Computed values

Formula, Space group, Functional, V/N [Å^3/atom], experimental value
CuRb3Cl4, "Pmn2_1, orthorhombic", r2SCAN+rVV10, 35.5, -
GaPdYCa, "Amm2, orthorhombic", DFT-r2SCAN, 23.7, -
AgMgS2O8, "C2/m, monoclinic", DFT-r2SCAN, 12.3, -
IrNi2Ti, "P4/mmm, tetragonal", DFT-r2SCAN, 12.5, -
Rh2RuNi2, "P-3m1, trigonal", DFT-r2SCAN, 12.7, -
MoNiO4, "P2_1/c, monoclinic", r2SCAN+U, 12.7, -
PdSc4Te, "Pnma, orthorhombic", DFT-r2SCAN, 21.9, -
NpInPb2Cl8, "P2/m, monoclinic", r2SCAN+rVV10, 31.7, -
alpha-P4S4, -, r2SCAN+rVV10, 23.2, volume = 23.57 Å³/atom (diffraction)
BaMnSn2F8, P-1, r2SCAN+U+rVV10, 15.5, -
Pd5Rh, "Cmmm, orthorhombic", DFT-r2SCAN, 14.8, -
Lu2GeO5, "Pnma, orthorhombic", DFT-r2SCAN, 12.4, -
La2Mg2Ru, I4/mmm, DFT-r2SCAN, 26.4, -
Al2Fe15Y2, "R-3m, rhombohedral", DFT-r2SCAN, 14.0, -
Au2MgSc2, "P4/mbm, tetragonal", DFT-r2SCAN, 20.4, -
InAuMg6, "P4/mmm, tetragonal", DFT-r2SCAN, 20.5, -
TiEuLiO4, "Pbcm, orthorhombic", DFT-r2SCAN, 11.7, volume = 11.69 Å³/atom (diffraction)
Ga4Zn3AgBa2, "P-4m2, tetragonal", DFT-r2SCAN, 22.4, -
Pd4MgCa2As3, "P-4m2, tetragonal", DFT-r2SCAN, 19.0, -
C20H13ClS, P-1, r2SCAN+rVV10, 10.5, -
Ga3Ni2Mg4, "C2/m, monoclinic", DFT-r2SCAN, 16.6, -
KBaSeBr, P4/mmm, r2SCAN+rVV10, 35.5, -
Hf2RuPdBi2, I-42d, DFT-r2SCAN, 22.0, -
PtLa4Te2S, "P2/m, monoclinic", r2SCAN+rVV10, 30.3, -
ZnCa2As2, "Ibam, orthorhombic", DFT-r2SCAN, 23.7, -
ZnAgBaF7, "P2_1/c, monoclinic", DFT-r2SCAN, 13.8, -
Pd6GeAs2, "P-62m, hexagonal", DFT-r2SCAN, 15.4, -
Y2Au3InAl4, P-4m2, DFT-r2SCAN, 20.0, -
YMg4Au, P-62m, DFT-r2SCAN, 22.4, -
SnIn3Rh2Ca2, "Cm, monoclinic", DFT-r2SCAN, 22.2, -
RuRaCl6, "C2/c, monoclinic", r2SCAN+rVV10, 27.9, -
Mg2CrO5B, "Pbam, orthorhombic", r2SCAN+U, 9.3, -